DFT results

1. La3Ga in Pm-3m: r2SCAN bulk elastic modulus 41 GPa
2. SiSe2 in Fdd2: r²SCAN+rVV10 bulk elastic modulus 23 GPa
3. BaSb2O6 in P-31m: r2SCAN bulk elastic modulus 96 GPa
4. Li3Mn3Ti2O10 in P-1: r²SCAN+U bulk elastic modulus 109 GPa
5. FeAg24Sn7 in Imm2: r2SCAN bulk elastic modulus 91 GPa
6. Sc7NbN8 in Fm-3m: r2SCAN bulk elastic modulus 229 GPa
7. rhombohedral KNbO3: r2SCAN bulk elastic modulus 124 GPa [measured: KNbO3 (Amm2): bulk modulus 142 GPa (high-pressure X-ray diffraction)]
8. Ca4ZrTi3Ge4O20 in P-1: r2SCAN bulk elastic modulus 116 GPa
9. Zr2TiN in Immm: PBEsol bulk elastic modulus 149 GPa
10. Pr6P5 in C2/m: r²SCAN+rVV10 bulk elastic modulus 67 GPa
11. Ca2Pt2Sb in Immm: r2SCAN bulk elastic modulus 89 GPa
12. Ca3Fe4V6O24 in P-1: r²SCAN+U bulk elastic modulus 92 GPa
13. scheelite-type YAsO4: r2SCAN bulk elastic modulus 159 GPa [measured: bulk modulus 149 GPa (powder, 295 K, synchrotron XRD in a diamond-anvil cell)]
14. RaZn(CO3)2 in R-3: r2SCAN bulk elastic modulus 75 GPa
15. Pb4Se3S in P4/mmm: r²SCAN+rVV10 bulk elastic modulus 56 GPa
16. Tl2Cu2GeSe4 in Fmm2: r²SCAN+rVV10 bulk elastic modulus 42 GPa
17. TlAgSe in Pnma: r²SCAN+rVV10 bulk elastic modulus 52 GPa
18. Au2GaTe3 in Cc: r2SCAN bulk elastic modulus 56 GPa
19. Rb6Si10O23 in Amm2: r²SCAN+rVV10 bulk elastic modulus 43 GPa
20. LiCePd2As2 in P-3m1: r2SCAN bulk elastic modulus 93 GPa
21. Zn4BeS5 in I-4m2: r2SCAN bulk elastic modulus 82 GPa
22. Cu6Sn5 in C2/c: r2SCAN bulk elastic modulus 94 GPa [measured: bulk modulus 84.4 GPa (ultrasonic pulse-echo)]
23. LiTi2O4 in C2/m: r2SCAN bulk elastic modulus 170 GPa
24. Ni8Pd3As4 in Fm-3m: r2SCAN bulk elastic modulus 192 GPa
25. GdICl2 in P21/m: r2SCAN bulk elastic modulus 17 GPa
26. Cs24Cr7O24(AsO4) in P1: r2SCAN bulk elastic modulus 30 GPa
27. NaLi3GeO4 in I4/m: r2SCAN bulk elastic modulus 70 GPa
28. MgIrSi in Pnma: r2SCAN bulk elastic modulus 160 GPa
29. V4O9 in Pnma: r²SCAN+U bulk elastic modulus 117 GPa
30. Ce3Th4O14 in C2/m: r2SCAN bulk elastic modulus 195 GPa
31. Pb7Bi4Se13 in C2/m: r²SCAN+rVV10 bulk elastic modulus 45 GPa
32. Hf2TaC3 in P-3m1: r2SCAN bulk elastic modulus 277 GPa